Simulation summary

## gamma′-GaSe
DFT-HSE06 results
ΔH_f: -0.69 eV per atom
experimental value: GaSe (phase not stated): formation enthalpy = -35 kcal/mol, or -0.759 eV/atom (298 K, combustion calorimetry)

## B6LiNa5O12 (C2)
DFT-r2SCAN results
ΔH_f: -2.43 eV per atom

## Fe7Ni5 (Cmmm)
DFT-r2SCAN results
volume: 11.4 Å³ per atom

## Ti6C2N (P42/mnm)
DFT-r2SCAN results
net transport spin polarization along the majority-spin direction: 0.00 %
minimum plasma frequency over all directions: 3.34 eV
largest principal value of the plasma frequency tensor: 3.92 eV
electron mean free path–resistivity product λρ_0: 13.8 10⁻¹⁶ Ω m²
best-axis ρλ product: 11.6 10⁻¹⁶ Ω m²
ρλ along the worst axis: 15.1 10⁻¹⁶ Ω m²

## B2O47Si18Zn8 (C2), (310) surface
DFT-r2SCAN results
remark: may be polar
surface energy γ: 1.50 J/m2

## Al3AsKLi2P3 (Imm2)
r2SCAN+rVV10 results
density: 2.51 g/cm³
energy relative to the most stable decomposition products: 88 meV/atom
E_coh: 3.61 eV per atom

## Ca3Co2O6 (R-3c)
DFT-r2SCAN results
K_0: 146 GPa
experimental value: bulk modulus = 154 GPa (powder, 295 K, synchrotron XRD in a diamond anvil cell to 32 GPa)

## AsCu3Re6S7Te3Zn (R3c)
DFT-r2SCAN results
volume: 22.6 Å³ per atom

## Ca3Cu5O8 (P4/mmm)
r2SCAN+U results
ΔH_f: -1.72 eV per atom

## Cs2PbSi (I41cd)
DFT-r2SCAN results
modulus of rigidity (G): 6 GPa
Young's modulus: 16 GPa

## Cu12Al4Ge3SiS20 (P1), (101) surface
DFT-r2SCAN results
remark: may be polar
surface energy γ: 0.57 J/m2

## AgIn2NaSe4 (P2/m)
DFT-HSE06 results
calculated smallest direct gap: 0.69 eV

## BF3 (P63/m)
HSE06+D3 results
calculated smallest direct gap: 10.65 eV
density: 1.92 g/cm³
energy relative to the most stable decomposition products: 9 meV/atom
experimental value: BF3 (phase not stated): density = 1.87 g/cm³ (143 K, solid, relative density)

## Al2AuKSeTe3 (I41/acd)
DFT-HSE06 results
calculated smallest direct gap: 2.37 eV

## Bi2PbS4 (R-3m)
DFT-r2SCAN results
volume: 27.1 Å³ per atom
experimental value: Bi2PbS4 (Pnma): volume = 25.03 Å³/atom (diffraction)

## CdMgSb4 (C2)
r2SCAN's bands fitted to HSE06's (with spin-orbit coupling) results
bandgap of the input band structure (HSE06 with SOC): 0.89 eV